First-principles data

α-chromium, -0.5% biaxial strain in the (001) plane
functional: DFT-PBEsol
cell volume per atom: 11 Å³/atom
experiment: unstrained Cr (Im-3m): volume = 11.99 Å³/atom (diffraction)

C5H13N3O3 (P-1), +2% biaxial strain in the (001) plane
functional: PET-OMat-S+D3(BJ) (machine-learned potential)
cell volume per atom: 9 Å³/atom
experiment: unstrained C5H13N3O3 (P-1): volume = 9.02 Å³/atom (120 K, diffraction)

Mg2AgAlS4 (I-4)
functional: DFT-PBEsol
cell volume per atom: 22 Å³/atom

Al7P4Sb3 (R3m)
functional: MACE-MPA-0 (machine-learned potential)
cell volume per atom: 24 Å³/atom

In7GaP2As6 (Pmm2), +2% biaxial strain in the (001) plane
functional: DFT-PBEsol
cell volume per atom: 27 Å³/atom

YAgO3 (R-3c)
functional: MACE-MPA-0 (machine-learned potential)
cell volume per atom: 13 Å³/atom

Cd4S2SeTe (P3m1), -3% uniaxial strain along [0001]
functional: Stillinger-Weber (force field)
cell volume per atom: 27 Å³/atom

BaLiSi (P63/mmc)
functional: MACE-MPA-0 (machine-learned potential)
cell volume per atom: 30 Å³/atom

V2MoO6 (P-31m)
functional: HSE03
cell volume per atom: 10 Å³/atom

MgAg2GeSe4 (Aem2)
functional: DFT-r2SCAN
cell volume per atom: 26 Å³/atom

zinc diphosphide (R3m)
functional: rev-vdW-DF2
cell volume per atom: 16 Å³/atom
experiment: ZnP2 (P43212): volume = 19.82 Å³/atom (diffraction)

GaY3N4 (Imm2)
functional: DFT-PBEsol
cell volume per atom: 16 Å³/atom

AlNi2Cu5 (C2/m), at 10 GPa
functional: DFT-r2SCAN
cell volume per atom: 11 Å³/atom

Pb2CdSn2S5 (R-3m), +1% biaxial strain in the (0001) plane
functional: DFT-PBEsol
cell volume per atom: 24 Å³/atom

Co5Cu3 (R-3m), +2.25% biaxial strain in the (0001) plane
functional: EAM (force field)
cell volume per atom: 12 Å³/atom

V3Ni2Ge3 (Cmcm)
functional: DFT-PBE
cell volume per atom: 14 Å³/atom

IBrCl2 (P-1)
functional: r²SCAN+D3(BJ)
cell volume per atom: 32 Å³/atom

Na3NbO8 (I-42m)
functional: DFT-HSE06
cell volume per atom: 13 Å³/atom

Al4PAs3 (Amm2)
functional: optB88-vdW
cell volume per atom: 23 Å³/atom

RbMgCuTe2 (I-4m2), +2% uniaxial strain along [110]
functional: DFT-PBEsol
cell volume per atom: 29 Å³/atom

C2H2N6O4 (P21/c), at 3 GPa
functional: BEEF-vdW
cell volume per atom: 10 Å³/atom
experiment: C2H2N6O4 (P21/c) at ambient pressure: volume = 11.47 Å³/atom (293 K, diffraction)

36H-SiC (P3m1)
functional: PET-OMAD-S+D3(BJ) (machine-learned potential)
cell volume per atom: 10 Å³/atom
experiment: volume = 10.33 Å³/atom (diffraction)

ScPb (Pnma)
functional: r²SCAN+SOC
cell volume per atom: 25 Å³/atom

CdLa2MnO6 (R3), R3 order with 43% unlike pairs
functional: DFT-r2SCAN
cell volume per atom: 13 Å³/atom